{"formula": "LuYAl2O6", "sg": "Imm2, #44", "xc": "DFT-PBE", "hole eff. mass (directional harmonic avg.) [m_0]": 1.039, "GH [GPa]": 95.74, "VRH Young's modulus [GPa]": 245.2, "Voigt-Reuss-Hill Poisson ratio ν_VRH": 0.281, "polycrystalline longitudinal elastic wave velocity vl [km s⁻¹]": 6.865}
{"formula": "ordered CdS0.75Se0.25", "sg": "P3m1, #156", "xc": "DFT-PBE", "cell volume per atom [Å³ per atom]": 26.8}
{"formula": "Sc2InGa3N6", "sg": "P31m, #157", "xc": "PET-OMat-S (machine-learned potential)", "remark": "without LO-TO splitting", "highest phonon wavenumber at q = 0 (without LO–TO splitting) [cm^-1]": 632}
{"formula": "ZrW5N6", "sg": "C2/m, #12", "xc": "DFT-PBE", "formation energy [eV atom⁻¹]": -0.20}
{"formula": "MgSn3S4", "sg": "R-3m, #166", "xc": "DFT-PBEsol", "near-Fermi-level density of states (DOS, window half-width ≈ 0.2 eV) [states/eV per atom]": 0.029}
{"formula": "Na2GeWSe6", "sg": "R3, #146", "xc": "DFT-PBEsol", "density [g/cc]": 5.164, "average nearest-neighbour interatomic distance [Å]": 2.526, "lattice constant a [Å]": 6.688, "c-axis length [Å]": 19.33, "average nearest-neighbor distance at the 6-coordinate Na site [Å]": 2.996}
{"formula": "Li6SiWS8", "sg": "P-42m, #111", "xc": "DFT (r2SCAN)", "formation energy [eV atom⁻¹]": -1.11}
{"formula": "Pt7PdGeSi7", "sg": "Pm, #6", "xc": "SevenNet-0 (machine-learned potential)", "bulk modulus K [GPa]": 139}
{"formula": "SrAlGe", "sg": "P-6m2, #187", "xc": "DFT-PBEsol", "lowest q = 0 optical phonon frequency ν_opt (minus sign if imaginary) [cm^-1]": 54.81}
{"formula": "WTe2", "case": "sheet, -0.5% biaxial strain in its plane", "xc": "optB86b-vdW", "theoretical E_gap [eV]": 1.19}
{"formula": "ordered Rb0.5K0.5CuO2", "sg": "Amm2, #38", "case": "+1.6% biaxial strain parallel to (001)", "xc": "DFT-PBEsol", "E_strained − E_unstrained [meV atom⁻¹]": 2.633, "mean in-plane stress (negative in compression) [GPa]": 1.522}
{"formula": "GeTi3O8", "sg": "P2/m, #10", "xc": "GW (G₀W₀@PBE)", "theoretical E_gap [eV]": 3.10}
{"formula": "high quartz (SiO2)", "case": "+1.2% biaxial strain parallel to (10-10)", "xc": "DFT-PBEsol", "cell volume per atom [Å³ per atom]": 14.0, "expt.": "unstrained SiO2 (P6222): volume = 13.23 Å³/atom (diffraction)"}
{"formula": "Sc3InN4", "sg": "R-3m", "case": "+1.5% uniaxial strain along [1-100]", "xc": "AM05", "E_strained − E_unstrained [meV atom⁻¹]": 2.726, "tension-positive uniaxial stress [GPa]": 5.195}
{"formula": "BAlSb2", "sg": "R3m, #160", "case": "ε_biax = +1% in the (0001) plane, all other strains zero", "xc": "DFT-PBE", "remark": "doubtful: the average over energy may be far from the value at the Fermi level itself, and can even change the other way", "near-Fermi-level density of states (DOS, window half-width ≈ 0.2 eV) [states/eV per atom]": 0.040}
{"formula": "ScVBr6", "sg": "P-31m, #162", "case": "under uniaxial strain of +2% in the [1-100] direction", "xc": "DFT (LDA)", "total magnetic moment per atom [μB per atom]": 0.25}
{"formula": "ordered Sc0.25In0.25Al0.5N", "sg": "P3m1, #156", "case": "P = 3 GPa", "xc": "HSE03", "theoretical E_gap [eV]": 2.55}
{"formula": "TiBr2", "case": "free-standing 2D crystal, uniaxial strain εxx = -1.2%, x ∥ shortest lattice vector", "xc": "DFT (r2SCAN)", "theoretical min. direct gap [eV]": 0.540}
{"formula": "ordered MgSn0.5Ge0.5O3", "sg": "R3, #146", "case": "-1% biaxial strain parallel to (11-20)", "xc": "MACE-MPA-0 (machine-learned potential)", "E_strained − E_unstrained [meV atom⁻¹]": 2.202, "mean in-plane stress (negative in compression) [GPa]": -3.360}
{"formula": "Ga2AlN2Sb", "sg": "P3m1, #156", "xc": "DFT (r2SCAN)", "cell volume per atom [Å³ per atom]": 16.4}
{"formula": "Ti2TaCo3", "sg": "P4/mmm, #123", "xc": "SevenNet-l3i5 (machine-learned potential)", "remark": "without LO-TO splitting", "highest phonon wavenumber at q = 0 (without LO–TO splitting) [cm^-1]": 179}
{"formula": "ZrSiC2", "sg": "P63mc", "xc": "DFT-PBE", "remark": "without LO-TO splitting", "highest phonon wavenumber at q = 0 (without LO–TO splitting) [cm^-1]": 784}
{"formula": "Ga2AlN3", "sg": "P3m1, #156", "xc": "PET-OMAD-S (machine-learned potential)", "cell volume per atom [Å³ per atom]": 11.1}
{"formula": "K2PtF6", "sg": "P-3m1, #164", "xc": "DFT-PBEsol", "lattice constant a [Å]": 5.782, "c-axis length [Å]": 4.602, "density [g/cc]": 4.827, "average nearest-neighbour interatomic distance [Å]": 2.146, "expt.": "a = 5.76, c = 4.64 Å (diffraction)"}